| Compound | Symmetry | Case | Functional | Result | measured |
|---|---|---|---|---|---|
| AgHgAsTe3 | Cc | temperature: 300, doping: 20 | r2SCAN meta-GGA | conductivity effective mass at an electron concentration of 10²⁰ cm⁻³ and 300 K 0.45 m_0; n-type Nv*K* at room temperature and a carrier density of 10²⁰ cm⁻³ 3.8; maximum n-type power factor along the best axis at room temperature (τ = 10 fs) 18.1 μW/(cm K²); conductivity effective mass at a hole concentration of 10²⁰ cm⁻³ and 300 K 0.63 m_0; Fermi surface complexity factor at room temperature for a hole concentration of 10²⁰ cm⁻³ 2.1; maximum p-type power factor along the best axis at room temperature (τ = 10 fs) 12.6 μW/(cm K²) | - |
| 2H-NbS2 | - | - | optB86b-vdW | average volume per atom 19.5 Å^3/atom | - |
| MnFeO3 | I4/m | - | r2SCAN meta-GGA | formation energy per atom -1.73 eV/atom | - |
| CsNaLa2O4 | Pmc21 | - | r²SCAN+rVV10 | total magnetic moment per atom 0.00 Bohr magnetons per atom | - |
| AgBaYTe3 | Cmcm | - | r²SCAN+rVV10 | average volume per atom 32.0 Å^3/atom | volume 31.42 Å³/atom (diffraction) |
| Cs2AgBiBr6 | Fm-3m | - | DD-r²SCANH with spin-orbit coupling | DD-r²SCANH direct–fundamental gap difference Eg,dir − Eg 0.59 eV | - |
| NaVTcO5 | C2/c | - | r2SCAN meta-GGA | total magnetic moment per atom 0.00 Bohr magnetons per atom | - |
| KFeF4 | R-3m | - | r2SCAN meta-GGA | formation energy per atom -2.75 eV/atom | - |
| SnS | P4/nmm | - | rev-vdW-DF2 | formation energy per atom -0.41 eV/atom | SnS (Pnma): formation enthalpy -100 kJ/mol (298 K) |
| Cr5O6F6 | C2/m | - | r²SCAN+U | total magnetic moment per atom 0.71 Bohr magnetons per atom | - |
| CoPa2O6 | I41/acd | - | r²SCAN+U | formation energy per atom -3.38 eV/atom | - |
| PaSbTe | P4/nmm | - | r²SCAN+rVV10 | shear modulus of elasticity 41 GPa; Young modulus 104 GPa | - |
| ZrNb2Ge2 | P4/mbm | - | r2SCAN meta-GGA | average volume per atom 17.5 Å^3/atom | - |
| Ba2ScAlTe5 | Cmc21 | - | a fit to the RPA's screening (on r²SCAN's bands) | inverse screening radius 1.17 Å⁻¹ | - |
| BeSiN2 | P212121 | - | r2SCAN meta-GGA | formation energy per atom -1.36 eV/atom | - |
| CsLiWO4 | P63 | - | DFT (PBE) | total magnetic moment per atom 0.00 Bohr magnetons per atom | - |
| UCuAs2 | P4/nmm | - | r2SCAN meta-GGA | maximum on-site magnetic moment 2.38 μB; net magnetization 0.00 T; magnitude of the spin polarisation of the Fermi-level density of states 0.0 %; min(E_non-FM) − EFM -112 meV per magnetic atom | saturation moment per atom 0.3175 μB (single crystal, magnetisation) |
| Ba2Mg14Ru3 | R-3m | - | r2SCAN meta-GGA | total magnetic moment per atom 0.20 Bohr magnetons per atom | - |
| K4Sb2Br3Cl9 | P-1 | - | HSEsol | calculated lowest direct bandgap 0.87 eV; calculated electronic band gap Eg with SOC included 0.77 eV; calculated density 2.82 g/cc; formation energy with respect to competing phases 12 meV atom⁻¹ | - |
| NaOH | Fddd | - | DFT (PBE) | total magnetic moment per atom 0.00 Bohr magnetons per atom | - |
| K2SnBr6 | P21/c | - | r²SCAN+rVV10 | average volume per atom 32.1 Å^3/atom | - |
| Ca2LaTi2N5 | I4/mmm | - | r2SCAN meta-GGA | calculated density 4.41 g/cc; cohesive energy Ec 5.75 eV/atom | - |
| Ni3Be2Zn3 | P4/mmm | - | r2SCAN meta-GGA | formation energy per atom -0.29 eV/atom | - |
| TlIrF8 | P-1 | - | r2SCAN meta-GGA | calculated density 6.25 g/cc; formation energy with respect to competing phases 45 meV atom⁻¹; cohesive energy Ec 3.37 eV/atom | - |